First-principles data

At the HSE level, monoclinic Nb₂Li₃S₁₁ (space group C2/c) shows an average electron effective mass of 1.41 m0. At the HSE level, WMoPt2 (space group Cmmm) (remark: doubtful: it includes the strain energy of another functional's geometry) shows a formation energy from the elements of -0.24 eV/atom. According to r2SCAN+D3(BJ), monoclinic Sn₂ZrS₄Se₂ (space group C2/m) ((001) in-plane biaxial strain of +3%) has an average volume per atom of 25.0 A^3/atom. According to BEEF-vdW, Ti6Ga2C (space group P4/mmm) has a density of states N(E) averaged over approximately E_F ± 0.2 eV of 1.065 states/eV per atom. At the PBEsol+D3(BJ) level, SeS (space group P1) (+3% biaxial strain in the (001) plane, other dimensions held) shows an average electron effective mass of 0.89 m0. According to r²SCAN, monoclinic La₄As₂SbBi (space group P2/m) (uniaxial [100] strain of -2.4%) has a density of states N(E) averaged over approximately E_F ± 0.2 eV of 0.089 states/eV per atom, a strain-induced change in total energy of 4.635 meV per atom and a uniaxial stress σ (positive in tension) of -1.815 GPa. According to HSE, SrGe2Br6 (space group C2/m) has an E_onset (α = 10 μm⁻¹) of 4.146 eV, a power reflection coefficient at 589 nm of 15.14 %, an index of refraction n for 589 nm light of 2.274, an absorption index k at 589 nm of 0.000, an index of refraction n for 193 nm light of 1.900 and an absorption index k at 193 nm of 1.970. According to MVS, cubic SnInCu (space group F4̄3m) (uniaxial [100] strain of +1%) has a density of states N(E) averaged over approximately E_F ± 0.2 eV of 0.324 states/eV per atom and an average v_F of 11.53 10⁵ m/s. According to HSE, SrPdFeAs2 (space group F222) has a theoretical bandgap energy of 0.00 eV. As measured, C14H6Mn2O6 (P-1) has a = 6.764, b = 6.99, c = 8.232 Å (single crystal, 150 K, single-crystal X-ray diffraction, on the paper's own axes). According to HSE06+D3, C14H6Mn2O6 (space group P-1) (at 3 GPa) has a unit-cell parameter a of 6.331 Å, a lattice parameter b of 6.451 Å, a c lattice constant of 7.960 Å, a density of 2.186 g/cm³, an average distance from each atom to its closest neighbor of 1.181 Å and a shortest H–neighbor distance in the first coordination shell of 1.072 Å. At the N12 level, cubic Zn₂AgZr (space group Fm3̄m) shows a bulk elastic modulus of 108 GPa. At the MS2 level, trigonal SnGeC₁₀ (space group P3m1) shows a theoretical bandgap energy of 0.00 eV. According to MS2, rhombohedral MgGaInO₄ (space group R3m) has an average electron effective mass of 0.25 m0. At the SevenNet-0+D3(BJ) (machine-learned potential) level, monoclinic InSb₃S₂Te₄ (space group Pm) ((001) in-plane biaxial strain of -1%) shows a strain-induced change in total energy of 0.820 meV per atom and a ⟨σ_∥⟩ (tension positive) of -0.465 GPa. At the rMS-RPBEl level, monoclinic ScNa₂SbTe₄ (space group P2/m) shows an average electron effective mass of 0.19 m0. At the DFT-LDA level, Zr2Cu (space group I4/mmm) shows a density of states N(E) averaged over approximately E_F ± 0.2 eV of 0.644 states/eV per atom and an average v_F of 3.911 10⁵ m/s. At the PET-OMAD-S+D3(BJ) (machine-learned potential) level, tetragonal PbHg₂SiP₄ (space group I4̄) (remark: without LO-TO splitting) shows a top zone-centre optical mode of 454 cm⁻¹. According to PBEsol+D3(BJ), orthorhombic Al₃InAsSb₃ (space group Amm2) (remark: doubtful: it includes the strain energy of another functional's geometry) has a formation energy from the elements of -0.08 eV/atom. When AgCNS (C2/c) is measured, the band gap is 3.4 eV (powder, nanostructure, diffuse reflectance). According to CAM-B3LYP, monoclinic AgCNS (space group C2/c) (applied [100]–[010] shear of +4.5%) has a theoretical bandgap energy of 6.49 eV. According to DD-r2SCANH, RbYIn2Br6 (space group R3) has a theoretical lowest direct band-gap energy E_dir of 5.358 eV. According to SCAN, orthorhombic Ga₂BaSe₄ (space group Cccm) (+2.25% (010) biaxial strain, out-of-plane dimension fixed) has an average electron effective mass of 0.42 m0. According to GGA-PBEsol, Cr3AgS8 (space group C2/m) has a density of states N(E) averaged over approximately E_F ± 0.4 eV of 0.413 states/eV per atom, a spin polarization near the Fermi level of 13.39 % and a highest spin moment of any atom of 2.519 Bohr magnetons. At the revTPSS level, trigonal Al₆Cu₃Pt (space group P3m1) ((0001) in-plane biaxial strain of +2.4%) shows a density of states N(E) averaged over approximately E_F ± 0.2 eV of 0.271 states/eV per atom. At the r²SCAN level, BAl2N2As (space group P3m1) shows a Debye temperature from elastic constants of 800.7 K. At the SevenNet-l3i5 (machine-learned potential) level, tetragonal Ta₄P₅ (space group I4/m) (remark: without LO-TO splitting) shows a top zone-centre optical mode of 462 cm⁻¹. According to WC, tetragonal Ru₈V (space group I4/mmm) has a density of states N(E) averaged over approximately E_F ± 0.2 eV of 1.191 states/eV per atom. According to SCAN, orthorhombic Ru₃Mo (space group Pmm2) (uniaxial [010] strain of +1%) has a density of states N(E) averaged over approximately E_F ± 0.2 eV of 0.871 states/eV per atom and an average v_F of 4.702 10⁵ m/s. According to GGA-PBEsol, iodide of Millon's base (Hg₂NI) (remark: without LO-TO splitting) has a top zone-centre optical mode of 662 cm⁻¹. According to r²SCAN, hexagonal RhBa₃C₃N₃ (space group P6₃/m) has an average volume per atom of 21.6 A^3/atom. According to GLLB-SC, chalcopyrite copper aluminum ditelluride has an orientationally averaged effective hole mass (harmonic average) of 0.358 m0. According to r²SCAN, tetragonal MnPtHf (space group I4mm) has a bulk elastic modulus of 145 GPa. According to SevenNet-0 (machine-learned potential), Ti2GeSiO8 (space group I-4) has an average volume per atom of 9.4 A^3/atom.